Benchmark for spinel Yb2FeS4

Lattice constant a: calculated: GGA-PBEsol 10.67 Å | experiment: 10.84 Å (spinel); 10.838 Å (diffraction)
Volume: calculated: r²SCAN 22.74 Å³/atom | experiment: 22.73 Å³/atom (diffraction)